IrMo<sub>3</sub>Te<sub>5</sub> in P-1, no. 2; r²SCAN+rVV10; computed electronic band gap 0.00 eV
YAu<sub>3</sub>O<sub>6</sub> in C2/c, no. 15; r²SCAN+rVV10; ρ<sub>calc</sub> 9.70 g/cm^3; energy above the lowest-energy combination of other phases -8 meV/atom; crystal binding energy relative to isolated atoms 4.45 eV atom⁻¹
ZnBeSiO<sub>4</sub> in R3, no. 146; HSE06; volume 10.5 Å3/atom
YIn<sub>4</sub>N<sub>5</sub> in P2<sub>1</sub>, no. 4; r2SCAN; computed minimum direct energy gap 1.07 eV
Ti<sub>8</sub>Cr<sub>4</sub>InSn<sub>3</sub> in P-43m, no. 215; r2SCAN; volume 17.4 Å3/atom
Mn2Ni3Ga in C2/m; r2SCAN; bulk elastic modulus 162 GPa
NaLi7I8 in Fm-3m; r2SCAN; ρ<sub>calc</sub> 4.01 g/cm^3; energy above the lowest-energy combination of other phases 26 meV/atom; crystal binding energy relative to isolated atoms 2.76 eV atom⁻¹
SrCo<sub>2</sub>GeO<sub>6</sub> in P6<sub>3</sub>/m, no. 176; r2SCAN; volume 12.2 Å3/atom
MgCN<sub>2</sub> in R-3m, no. 166; r2SCAN; computed minimum direct energy gap 5.22 eV
WSe<sub>3</sub> in Immm, no. 71; r²SCAN+rVV10; ΔH<sub>f</sub> -0.14 eV atom⁻¹
K2Fe2TiO6 in C2221, couplings: orders-hse06, transition: Néel, kelvin: 300; UppASD on a fit to orders in HSE06; f<sub>max</sub> of the magnon dispersion at room temperature 27.1 THz; line width Δν of the topmost magnon mode at room temperature 2.0 THz; Néel temperature used in the spin-dynamics simulation 590 K
K<sub>3</sub>Mg<sub>4</sub>Ga<sub>4</sub>(NO)F<sub>24</sub>·H<sub>2</sub>O in P1, no. 1, (10-1) facet; r2SCAN (remark: may be polar); surface energy γ 0.62 J/m²
Cr<sub>2</sub>N in P-31m, no. 162, (11-21) facet; r2SCAN; electron work function 4.53 eV [observed: Cr2N (P-31m): work function 3.45 eV (film, 298 K, ion-plasma coating on steel, glow-discharge cleaned, contact potential difference)]
Pb<sub>3</sub>Cu<sub>8</sub>O<sub>16</sub> in P-4, no. 81, double counting: following, bands: r2scan, kelvin: 600; r²SCAN+DMFT at 600 K; magnetic-ion contribution to the states at the poorer edge of the DMFT gap (0 if there is no gap or a wide band sets it) 0.00 %
Y<sub>2</sub>Cr<sub>3</sub>Si<sub>4</sub> in Cmcm, no. 63; r2SCAN; shear modulus of elasticity 72 GPa; Young modulus 174 GPa
Mg<sub>2</sub>HfAs in Pm, no. 6; r²SCAN+rVV10; magnetic moment 0.00 μB/atom
CrVO4 in Cmm2; r²SCAN+U; magnetic moment 0.00 μB/atom
SrC2 in P2/c; r²SCAN, harmonic; lowest zone-centre optical mode frequency calculated with r2SCAN (negative if imaginary) 28 1/cm; r2SCAN wavenumber of the highest optical mode at Γ excluding the non-analytical term 1936 1/cm; minimum r2SCAN phonon frequency at cell-doubling zone-boundary points (negative if imaginary) 13 1/cm; phonon ω<sub>min</sub> (r2SCAN, negative if imaginary, else 0) 0 1/cm; maximum phonon frequency (r2SCAN) 1990 1/cm; mean vibrational frequency from the r²SCAN functional 462 1/cm [observed: SrC2 (I4/mmm): highest zone-centre phonon 1847 cm⁻¹ (powder, Raman)]
ZrSn<sub>2</sub>O<sub>4</sub> in I4/mmm, no. 139; an optimally tuned hybrid (PBE-based, with a spin-orbit correction); computed E<sub>g</sub>,dir − E<sub>g</sub>,fund (OT hybrid functional) 0.31 eV
CoNi<sub>2</sub>Cu<sub>2</sub> in P4/nmm, no. 129; r2SCAN; ΔH<sub>f</sub> 0.01 eV atom⁻¹
FePdSbO<sub>5</sub> in P-1, no. 2; r²SCAN+U+rVV10 (remark: the magnetic order is undecided); largest site-resolved magnetic moment 4.02 Bohr magnetons; saturation magnetisation μ_0M_s 0.00 T; magnitude of the spin polarization at the Fermi level 0.00 %; E(lowest non-FM order) − E(FM) -69 meV per magnetic atom
SrYO<sub>2</sub> in P2<sub>1</sub>/m, no. 11; r2SCAN; magnetic moment 0.00 μB/atom
BaCu<sub>2</sub>O<sub>4</sub> in Cmmm, no. 65; SCAN; ρ<sub>calc</sub> 5.01 g/cm^3
Ti<sub>4</sub>MoN<sub>4</sub> in I4/m, no. 87; r2SCAN; volume 10.4 Å3/atom